DFT results

lanthanum iron oxide (LaFeO3) (space group Pm-3m, #221)
functional: DFT-r2SCAN
remark: doubtful
V/N: 11.8 A^3/atom
lab value: LaFeO3 (Pnma): volume 12.10 Å³/atom (50 K, diffraction)